DFT results

formula, symmetry, theory, volume [Å³ per atom], expt.
Hg2GeSiP4, #82, r2SCAN+rVV10, 21.5, -
vanadium(IV) sulfide, #187, r2SCAN+rVV10, 17.6, -
Nb3C, #182, DFT-r2SCAN, 15.4, -
Mo9NiSi6, #121, r2SCAN+rVV10, 13.8, -
BaMg2(PO4)2, #148, DFT-r2SCAN, 12.1, -
MgZnTe2, #31, r2SCAN+rVV10, 30.7, -
SrCoAl4, #51, revTPSS, 18.4, -
BaSrNbSiO6, #216, DFT-PBEsol, 11.7, -
calcium manganate, #62, r2SCAN+U, 10.3, -
Y2MoO3(SeO3)3, #2, r2SCAN+rVV10, 12.9, "volume = 13.04 Å³/atom (298 K, diffraction)"
HfNb2C3, #164, DFT-r2SCAN, 11.6, -
dimagnesium tricarbide, #12, DFT-r2SCAN, 10.9, -